L12 Ni3Ge, +2.4% uniaxial strain parallel to [111]
functional: DFT (r2SCAN)
remark: doubtful
resistivity ρ at 300 K: 40 μΩ cm

Au-In compound AuIn2 (space group Fm-3m, #225)
functional: DFT (r2SCAN)
resistivity ρ at 300 K: 8 μΩ cm
measured: resistivity 6.3 μΩ cm (273 K)

RuO2 (space group P42/mnm)
functional: DFT (PBEsol)
resistivity ρ at 300 K: 40 μΩ cm
measured: resistivity 35.2 μΩ cm (295 K)

B2 LuAu (space group Pm-3m), +3% biaxial strain in the (001) plane, other dimensions held
functional: DFT (PBEsol)
resistivity ρ at 300 K: 24 μΩ cm

hexagonal NbB2
functional: DFT (PBEsol)
remark: doubtful
resistivity ρ at 300 K: 9 μΩ cm
measured: resistivity 32 μΩ cm (hexagonal)

δ-TiN, +1.6% uniaxial strain parallel to [111]
functional: DFT (PBEsol)
resistivity ρ at 300 K: 15 μΩ cm
measured: unstrained TiN (fcc, Fm-3m): resistivity 21.7 μΩ cm (293 K)

Ag (space group Fm-3m), +1.5% shear strain between [001] and [110]
functional: DFT (r2SCAN)
resistivity ρ at 300 K: 2 μΩ cm
measured: unstrained Ag (Fm-3m): resistivity 1.6 μΩ cm (300 K)

Rh-Ru compound RhRu3 (space group P-6m2, #187)
functional: DFT (r2SCAN)
resistivity ρ at 300 K: 9 μΩ cm

AlB2-type HfB2 (space group P6/mmm, #191), at p = 10 GPa
functional: DFT (r2SCAN)
resistivity ρ at 300 K: 4 μΩ cm
measured: HfB2 (P6/mmm) at ambient pressure: resistivity 10 μΩ cm

Zr2HfCN2 (space group P-3m1, #164)
functional: DFT (PBEsol)
resistivity ρ at 300 K: 14 μΩ cm

α-Ti (space group P6_3/mmc, #194)
functional: DFT (PBEsol)
resistivity ρ at 300 K: 50 μΩ cm
measured: resistivity 42 μΩ cm (bulk)

hcp Re, at p = 2.5 GPa
functional: DFT (PBEsol)
resistivity ρ at 300 K: 12 μΩ cm
measured: Re (P63/mmc) at ambient pressure: resistivity 19.3 μΩ cm (293 K, handbook value)

yttrium boride (YB6) (space group Pm-3m, #221), at p = 7.5 GPa
functional: DFT (r2SCAN)
resistivity ρ at 300 K: 32 μΩ cm
measured: YB6 (CaB6 type, Pm-3m) at ambient pressure: resistivity 41 μΩ cm

CaZn5 (space group P6/mmm)
functional: DFT (PBEsol)
resistivity ρ at 300 K: 12 μΩ cm

RuIr (space group P4/mmm)
functional: DFT (r2SCAN)
resistivity ρ at 300 K: 7 μΩ cm

CsCl-type TiRu, at p = 1.5 GPa
functional: DFT (PBEsol)
resistivity ρ at 300 K: 5 μΩ cm